DFT results

Calculations on cubic Cu7W [No. 225] with BEEF-vdW yield a cell volume per atom of 13.0 Å³ per atom.
Experiment gives unstrained Tl3AsS3 (R3m) a volume of 26.41 Å³/atom (diffraction). With DFT-PBEsol, we obtain for rhombohedral Tl3AsS3 [No. 160] (-1.6% biaxial strain in the (0001) plane) a cell volume per atom of 25.3 Å³ per atom.
With EAM (force field), we obtain for Ta3Co5 [Cmmm] (at 4 GPa) (remark: doubtful: it relaxed to a cell whose proportions differ from the given one's by over 8%) a cell volume per atom of 12.8 Å³ per atom.
Measurements on P (Cmce) at ambient pressure find a volume of 19.03 Å³/atom (293 K, diffraction). Calculations on orthorhombic P [No. 69] (at 3 GPa) with rev-vdW-DF2 yield a cell volume per atom of 14.5 Å³ per atom.
With DFT-r2SCAN, we obtain for rhombohedral Zn3Cd2S3Te2 [No. 160] a cell volume per atom of 25.4 Å³ per atom.
With SCAN+rVV10, we obtain for monoclinic HSbS2 [No. 12] a cell volume per atom of 21.1 Å³ per atom.
Calculations on orthorhombic Fe4Au2Pt [No. 65] with MACE-MPA-0 (machine-learned potential) yield a cell volume per atom of 14.7 Å³ per atom.
With vdW-DF3-opt1, we obtain for hexagonal Ga4Rh2Zr3 [No. 174] (at 4 GPa) a cell volume per atom of 16.5 Å³ per atom.
Calculations on rhombohedral ZnCd7SeTe7 [No. 160] (-1% biaxial strain in the (0001) plane) with MACE-MPA-0 (machine-learned potential) yield a cell volume per atom of 34.6 Å³ per atom.
In the lab, unstrained SnCo2Mn (Fm-3m) shows a volume of 13.57 Å³/atom (diffraction). Calculations on Heusler SnCo2Mn (+1% uniaxial strain along [110]) with DFT-PBEsol yield a cell volume per atom of 12.9 Å³ per atom.
Calculations on cubic Li7Pt [No. 225] (+3% biaxial strain in the (001) plane) with DFT (LDA) yield a cell volume per atom of 14.7 Å³ per atom.
Calculations on KAgPtF6 [P312] (-1% biaxial strain in the (0001) plane) with PET-OMat-S (machine-learned potential) yield a cell volume per atom of 18.6 Å³ per atom.
With optB88-vdW, we obtain for shandite-type Pb2Rh3S2 (+0.8% biaxial strain in the (0001) plane) a cell volume per atom of 20.1 Å³ per atom.
Calculations on rhombohedral CuYO3 [No. 167] (-0.8% biaxial strain in the (0001) plane) with DFT-PBEsol yield a cell volume per atom of 10.4 Å³ per atom.
With r2SCAN+rVV10, we obtain for trigonal MoPt3TeSe7 [No. 156] (at 1 GPa) a cell volume per atom of 21.5 Å³ per atom.
Calculations on ScSbRu2O6 [C2/m] with DFT-r2SCAN yield a cell volume per atom of 11.6 Å³ per atom.
As measured, Bi4Ge3O12 (I-43d) has a volume of 15.22 Å³/atom (diffraction). Calculations on tetragonal Bi4Ge3O12 [No. 139] with r2SCAN+D3(BJ) yield a cell volume per atom of 11.8 Å³ per atom.
Calculations on tetragonal FeAg8 [No. 139] with SevenNet-l3i5 (machine-learned potential) (remark: not the ground state) yield a cell volume per atom of 17.5 Å³ per atom.
With DFT-PBEsol, we obtain for hexagonal GaNiHf [No. 189] (+1% uniaxial strain along [0001]) a cell volume per atom of 14.9 Å³ per atom.
Calculations on orthorhombic PbK2I4 [No. 74] with DFT-r2SCAN yield a cell volume per atom of 43.5 Å³ per atom.
Calculations on hexagonal SnFe2La [No. 194] with DFT-PBEsol yield a cell volume per atom of 20.7 Å³ per atom.
Experiment gives BaZrO3 (Pm-3m) a volume of 14.73 Å³/atom (diffraction). Calculations on BaZrO3 [I4/mcm] with DFT-PBEsol yield a cell volume per atom of 14.6 Å³ per atom.
Calculations on monoclinic AgNiCo2 [No. 11] with DFT-PBEsol yield a cell volume per atom of 12.1 Å³ per atom.
With PET-OMAD-S (machine-learned potential), we obtain for InAl2N2Sb [Cm] a cell volume per atom of 18.0 Å³ per atom.
Calculations on tetragonal Al10RhCuNi8 [No. 139] (+3% biaxial strain in the (001) plane) with DFT-r2SCAN yield a cell volume per atom of 12.3 Å³ per atom.
Calculations on tetragonal CSe2 [No. 136] with rVV10 yield a cell volume per atom of 29.4 Å³ per atom.
In experiments on C8H7BrO2 (P-1) at ambient pressure, the volume is 10.70 Å³/atom (173 K, diffraction). With rVV10, we obtain for C8H7BrO2 [P-1] (at 4 GPa) a cell volume per atom of 8.8 Å³ per atom.
In the lab, C6H5ClN2 (P-1) shows a volume of 12.61 Å³/atom (123 K, diffraction). With PET-MAD-S 1.6+D3(BJ) (machine-learned potential), we obtain for C6H5ClN2 [P-1] a cell volume per atom of 11.4 Å³ per atom.
With DFT-HSE06, we obtain for orthorhombic CdBa3O4 [No. 65] a cell volume per atom of 19.6 Å³ per atom.
With r2SCAN+rVV10, we obtain for HfZr2MoTe8 [C2/m] a cell volume per atom of 29.2 Å³ per atom.
Calculations on ZrFeCoIn [F-43m] with PET-OMat-S (machine-learned potential) yield a cell volume per atom of 15.4 Å³ per atom.
With HISS, we obtain for monoclinic AlAu [No. 11] a cell volume per atom of 16.9 Å³ per atom.